Crystal & Space group & Functional & Remark & net magnetic moment μ [μB per atom] & measured \\
\hline
rock-salt NbC & Fm-3m & HSE06+D3 & - & 0.0 & - \\
beta-MnB & - & SCAN & - & 1.0 & saturation moment per atom = 0.96 μB \\
schreibersite (Fe₃P) & - & HSEsol & - & 2.0 & saturation moment per atom = 1.35 μB \\
gadolinium manganese oxide (GdMnO₃) & Pnma & optB88-vdW & - & 0.6 & - \\
Cu2O(SO4) & C2/m & vdW-DF3-opt2 & in its own antiferromagnetic order & 0.0 & CuS0.5O2.5 (alloy, C2/m): saturation moment per atom = 0.0575 μB (along b, 1.5 K, neutron diffraction) \\
layered LiVO2 & R-3m & r2SCAN+rVV10 & in its own antiferromagnetic order & 0.0 & - \\
gadolinium scandium sulfide (GdScS₃) & Pnma & RPBE & in its own antiferromagnetic order & 0.0 & - \\
intermetallic Y₅Sn₃ & P6₃/mcm & RPBE & - & 0.0 & - \\